Simulation summary

| Formula | Space group | System | measured | Functional | Remark | Result |
|---|---|---|---|---|---|---|
| ordered Zr0.5Ti0.5Ge0.5Si1.5 | C2, no. 5 | - | - | HISS | - | calculated band gap 0.00 eV |
| PtAu | P4/mmm | 1 + 1 superlattice | - | r²SCAN | - | resistivity times mean free path, ρλ (along c) 9.762 10⁻¹⁶ Ω m² |
| SrCaZrPbO6 | R3 | - | - | LDA | - | calculated band gap 2.48 eV |
| Na2SnZrTe4 | P2/m, no. 10 | - | - | PET-OMAD-S (machine-learned potential) | without LO-TO splitting | highest zone-center phonon 193 cm-1 |
| ordered In0.8Ga0.2P | Imm2, no. 44 | - | - | PET-OMAD-S+D3(BJ) (machine-learned potential) | - | volume 23.6 Å³/atom |
| ordered CsCl0.25Br0.75 | Pm-3m, no. 221 | in the unit cell of Fr4ClBr3 | - | GGA-PBEsol | - | static dielectric constant 7.9 |
| ordered Hf0.5Zr0.5TaSi | Cm, no. 8 | - | - | HSE | - | formation energy -0.73 eV/atom |
| tin disulfide | P2_1, no. 4 | - | SnS2 (P-3m1): band gap = 2.21 eV (single crystal, grown by chemical vapor transport) | DD-PBE0 | - | calculated band gap 3.01 eV |
| MgCN2 | R-3m | +0.75% shear strain between [11-20] and [1-100] | - | r²SCAN | without LO-TO splitting | highest zone-center phonon 2142 cm-1 |
| InGa2BP4 | R3m, no. 160 | - | - | MACE-MPA-0 (machine-learned potential) | - | formation energy -0.11 eV/atom |
| W2TiMoSi4 | Pm | - | - | SG4 | doubtful: it includes the strain energy of another functional's geometry | formation energy -0.43 eV/atom |
| TiTa5C3 | R3, no. 146 | - | - | LDA | - | density of states within about 0.2 eV of the Fermi level 0.543 states/eV per atom |
| MgHg3RhNi | C2/m | at 4 GPa | - | MACE-MPA-0 (machine-learned potential) | - | lowest optical phonon at the zone centre (negative if imaginary) 13.90 cm⁻¹ |
| tungsten(VI) oxide | Pbcm, no. 57 | uniaxial [100] strain of +0.75% | - | GGA-PBEsol | - | lowest optical phonon at the zone centre (negative if imaginary) -25.85 cm⁻¹ |
| ordered In0.2Ga0.2Al0.6P | Imm2, no. 44 | under biaxial strain of +1% in the (001) plane | - | HISS | - | calculated smallest direct gap 2.583 eV |
| TeSeO4 | Ima2, no. 46 | - | - | HSE | doubtful: two programs disagree under PBEsol | lattice constant c 4.545 Å |
| sphalerite (zinc sulphide) | - | - | band gap = 3.6 eV (β, 0 K) | WC | - | calculated band gap 1.97 eV |
| ordered CsK1.5Na0.5H2F | C2, no. 5 | +1.5% equibiaxial strain in (001), other strain components zero | - | HSE | - | calculated smallest direct gap 4.258 eV |
| Cu2NiPbO4 | P2/m, no. 10 | - | - | PET-OMat-S (machine-learned potential) | not the ground state | volume 13.6 Å³/atom |
| inverse perovskite Ca3SnO | - | under biaxial strain of +0.75% in the (111) plane | unstrained Ca3SnO (Pm-3m): volume = 22.59 Å³/atom (diffraction) | rev-vdW-DF2 | - | volume 22.8 Å³/atom |
| NbPtZn | P-6m2, no. 187 | - | - | vdW-DF3-opt1 | - | volume 15.2 Å³/atom |
| Mo3Cr | Immm, no. 71 | - | - | GGA-PBEsol | - | density of states within about 0.2 eV of the Fermi level 0.687 states/eV per atom; mean Fermi velocity 5.951 10⁵ m/s; shear modulus (Hill average) 119.4 GPa; Young's modulus (Hill average) 313.0 GPa; Poisson's ratio (Hill average) 0.310; longitudinal speed of sound in a polycrystal 6.651 km/s |
| ordered Sc0.625Al0.375N | R-3m, no. 166 | - | - | BEEF-vdW | doubtful: it includes the strain energy of another functional's geometry | formation energy -1.56 eV/atom |
| MgCu2S2 | P-3m1, no. 164 | - | - | PET-OMAD-S (machine-learned potential) | - | volume 15.1 Å³/atom |
| La6Cu3Ni | Amm2, no. 38 | uniaxial [010] strain of +0.5% | - | GGA-PBEsol | without LO-TO splitting | highest zone-center phonon 127 cm-1 |
| B5N4Sb | I-4, no. 82 | - | - | r²SCAN | - | density 4.807 g/cm³; mean distance to the nearest neighbour 1.655 Å; lattice constant a 6.343 Å; lattice constant c 3.981 Å; mean distance from the Sb site to its 4 nearest neighbours 2.051 Å |
| ordered BiSeI0.5Br0.5 | Pm, no. 6 | - | - | r2SCAN+D4 | - | formation energy -0.67 eV/atom |
| Cd5OSe4 | I-4m2, no. 119 | in the unit cell of Cd5OS4 | - | r²SCAN | without LO-TO splitting | highest zone-center phonon 451 cm-1 |
| Cd3Zn3S2Se4 | P3m1, no. 156 | - | - | GGA-PBEsol | - | calculated band gap 0.68 eV |
| gallium(III) oxide | R-3, no. 148 | - | Ga2O3 (C2/m): volume = 10.44 Å³/atom (273 K, diffraction) | r²SCAN | - | volume 10.2 Å³/atom |
| Zn3SeTe2 | Imm2, no. 44 | - | - | r²SCAN | - | density 5.533 g/cm³; mean distance to the nearest neighbour 2.524 Å; lattice constant a 4.226 Å; lattice constant b 12.66 Å; lattice constant c 5.950 Å; mean distance from the Zn site to its 4 nearest neighbours 2.585 Å |
| TiIrSi2 | Pmn2_1, no. 31 | - | - | GGA-PBEsol | - | lowest optical phonon at the zone centre (negative if imaginary) -48.79 cm⁻¹ |